Simulation summary

Compound	Symmetry	System	Method	Remark	Result	expt.
AlGa2PAs2	I-4m2	-	r2SCAN	-	E_form -0.53 eV atom⁻¹	-
MgHg₂S₃	#9	+1.2% [010] uniaxial strain	MACE-MPA-0 (machine-learned potential)	-	volume per atom 25.8 Å³/atom	-
Pd₂CuZn₆	#189	-	HSEsol+SOC	-	DOS near EF (about ±0.2 eV) 0.227 states/eV per atom	-
HfTaRh6	P4/mmm	-	PBEsol	-	E_form -0.69 eV atom⁻¹	-
AgCuZnSiSe4	I-4	-0.5% biaxial strain in the (100) plane	PBEsol	without LO-TO splitting	highest optical phonon frequency at Γ 392 cm⁻¹	-
chalcopyrite CGSe	-	biaxially strained by +1.5% in the (110) plane	HSEsol	-	volume per atom 21.8 Å³/atom	unstrained CuGaSe2 (I-42d): volume = 21.76 Å³/atom (293 K, diffraction)
HfZr2Pt3Sn3	Amm2	on the lattice of HfZr2Pt3Zn3	HSE06	-	DOS near EF (about ±0.2 eV) 0.506 states/eV per atom	-
In3GaS6	R3	-	MACE-MPA-0 (machine-learned potential)	-	volume per atom 21.6 Å³/atom	-